Simulation summary

| Crystal | Space group | Method | Result | experiment |
|---|---|---|---|---|
| Ti2LiNa3O6 | C2/c | HSE | theoretical minimum direct band gap 5.07 eV; density ρ 3.58 g/cc; signed distance to the hull of all other phases (positive above) 11 meV per atom | - |
| NaSe | P6_3/mmc | HSE | theoretical minimum direct band gap 1.41 eV | - |
| cubic Hf3N4 | I-43d | HSE | theoretical minimum direct band gap 1.95 eV; density ρ 13.09 g/cc; signed distance to the hull of all other phases (positive above) 84 meV per atom | band gap 2.05 eV (soft X-ray absorption and emission spectroscopy), density 13.06 g/cm³ (cubic (c-Hf3N4)) |
| CsSrN3Cl2 | Pm | HSE | theoretical minimum direct band gap 5.71 eV | - |